First-principles data

Crystal	Space group	System	experiment	Functional	Remark	Result
HgSe	C2/m	-	HgSe (F-43m): volume 27.98 Å³/atom (diffraction)	DFT (LDA)	-	atomic volume 22.8 Å³/atom
Ga2NP	R3m, rhombohedral	-1% [1-100] uniaxial strain	-	PET-MAD-S 1.6 (machine-learned potential)	-	atomic volume 15.5 Å³/atom
Fe2CoMn3	P2/m, monoclinic	-	-	DFT-PBEsol	not the ground state; doubtful	calculated energy band gap 0.00 eV
Rb6Au2IBr3	C2, monoclinic	-	-	DFT-r2SCAN	-	Rb-site bond length averaged over the 6 nearest neighbours 3.513 Å
BaScB2O6	R-3, rhombohedral	-	-	DFT-PBEsol	-	C33 82.39 GPa; C44 13.06 GPa; ν_VRH 0.354; longitudinal wave velocity of the polycrystalline aggregate 5.511 km/s; transverse wave speed c_T in a polycrystalline solid 2.622 km/s; Θ_D (elastic) 374.5 K
ZrHf2W	P4/mmm, tetragonal	-	-	PET-OMat-S (machine-learned potential)	-	lowest q = 0 optical phonon frequency ν_opt (minus sign if imaginary) 78.19 cm^-1
AlBP2	R3m	at 8 GPa	-	DFT-HSE06	-	calculated direct gap E_g,dir 2.510 eV
zinc-blende GaBi	-	-	-	AM05	-	electronic DOS in a window of about ±0.4 eV centered on the Fermi energy 0.118 states/eV per atom; highest Γ-point phonon frequency of the simulation cell 183.6 cm^-1
CaMg2Ga2	I4/mmm, tetragonal	-	-	TM	doubtful: the cell isn't fully relaxed	formation energy -0.31 eV atom⁻¹
B5N4Sb	I-4m2, tetragonal	-	-	SevenNet-l3i5 (machine-learned potential)	-	atomic volume 7.8 Å³/atom
Mo4S7Te	R3m	-	-	DFT-r2SCAN	-	formation energy -0.71 eV atom⁻¹
Zn3In2O6	R3m	-	-	PET-OMat-S (machine-learned potential)	-	atomic volume 13.3 Å³/atom
MoSi2-type OsAl2	-	-	-	TM	-	atomic volume 13.7 Å³/atom
VMn2Al	Fm-3m, cubic	-	ordered moment 1.5 μB (L21, for Mn, 298 K, neutron powder diffraction)	r2SCAN+rVV10	doubtful	electronic DOS in a window of about ±0.2 eV centered on the Fermi energy 0.397 states/eV per atom; mean Fermi velocity ⟨v_F⟩ 4.458 10⁵ m/s; spin polarization near E_F 19.73 %; maximum spin magnetic moment on a single atom 3.309 μB
LaCoNiAs2	I-4m2, tetragonal	-	-	DFT-PBEsol	-	atomic volume 16.7 Å³/atom
ordered PbSi1.5Ge2.5	R3m, rhombohedral	-	-	DFT-PBEsol	without LO-TO splitting	highest optical phonon frequency at Γ 371 cm^-1
ordered Sc0.625In0.375N	R-3m, rhombohedral	-	-	DFT-HSE06	-	formation energy -1.18 eV atom⁻¹
LuIn3GaN5	R3m	-	-	DD-r2SCANH	-	calculated energy band gap 1.38 eV
TaP	I4_1md, tetragonal	under biaxial strain of -0.8% in the (001) plane	unstrained TaP (I41md): band gap 0 eV (metallic, no gap)	vdW-DF2	-	calculated energy band gap 0.00 eV
Cs2GeCl5Br	I4mm, tetragonal	-	-	SCAN	-	atomic volume 30.8 Å³/atom
ordered InP0.5As0.5	P3m1, trigonal	under biaxial strain of +1.2% in the (0001) plane	-	DFT-PBEsol	-	atomic volume 27.2 Å³/atom
CaMg	Pm-3m, cubic	-	-	AM05	without LO-TO splitting	highest optical phonon frequency at Γ 209 cm^-1
CaMnS2O8	C2/m, monoclinic	at the lattice parameters of CaCoS2O8	-	DFT (LDA)	-	magnetization M 0.42 μB per atom
CdZn5S5Se	P3m1, trigonal	-	-	Stillinger-Weber (force field)	-	C44 27.92 GPa; ν_VRH 0.327; longitudinal wave velocity of the polycrystalline aggregate 5.265 km/s; transverse wave speed c_T in a polycrystalline solid 2.670 km/s; Θ_D (elastic) 322.4 K